HSE06+D3(BJ) predicts that MgS2O6 (No. 146) has a volume of 13.8 Å³/atom.

PBEsol+D3(BJ) gives MgZnO2 (P4/mmm) (+0.5% uniaxial strain along [110]) a volume of 9.4 Å³/atom.

GGA-PBEsol gives B3P2Sb (P3m1) (+1.5% biaxial strain in the (0001) plane) a volume of 13.9 Å³/atom.

WC gives AgCaSi3 (No. 107) a volume of 18.7 Å³/atom.

GGA-PBEsol gives InTi4MgN2 (No. 187) a volume of 14.2 Å³/atom.

GGA-PBEsol gives WNi4 (I4/m) (+2.4% uniaxial strain along [110]) a volume of 11.4 Å³/atom. Experiment gives unstrained WNi4 (I4/m) a volume of 11.67 Å³/atom (diffraction).

N12 predicts that HgCd4STe4 (No. 160) has a volume of 32.7 Å³/atom.

optB88-vdW predicts that Ca4LiB3N6 (No. 229) has a volume of 12.8 Å³/atom. As measured, it has a volume of 12.86 Å³/atom (diffraction).

rev-vdW-DF2 predicts that In4PAsSb2 (P3m1) has a volume of 32.2 Å³/atom.

SCAN gives half-Heusler CoTiAs (at 8 GPa) a volume of 13.7 Å³/atom.

GGA-PBEsol predicts that SrCaSb (I4/mmm) (at 8 GPa) has a volume of 28.3 Å³/atom.

HSE12s predicts that RhPSe (No. 198) (at 10 GPa) has a volume of 15.3 Å³/atom.

HSE06+D3(BJ) predicts that SbS2 (No. 12) has a volume of 22.1 Å³/atom.

r2SCAN+rVV10 predicts that Ag2Cu3Ir (No. 164) has a volume of 13.8 Å³/atom.

PET-OMAD-S (machine-learned potential) predicts that inverse perovskite InTi3N has a volume of 14.3 Å³/atom.

r2SCAN+rVV10 gives 1T-TaSe2 (-1% [1-100] uniaxial strain) a volume of 22.0 Å³/atom. Experiment gives unstrained TaSe2 (P63/mmc) a volume of 21.67 Å³/atom (diffraction).

MS1 gives Ru3VB (No. 221) a volume of 12.6 Å³/atom.

GGA-PBEsol gives Pt5Fe4 (No. 139) a volume of 13.7 Å³/atom.

HSE gives GaInCa2N2 (No. 99) (at 6 GPa) a volume of 16.0 Å³/atom.

GGA-PBEsol predicts that K5H4Cl (No. 71) has a volume of 24.3 Å³/atom.

GGA-PBEsol gives Pd2V (No. 71) a volume of 13.8 Å³/atom. When it is measured, the volume is 14.18 Å³/atom (diffraction).

SCAN+rVV10 gives Al2ZrSi (No. 63) a volume of 16.5 Å³/atom.

GGA-PBEsol predicts that SnInAu6 (No. 187) has a volume of 18.3 Å³/atom.

r2SCAN+SOC gives CuPdPtHf (No. 119) a volume of 15.3 Å³/atom.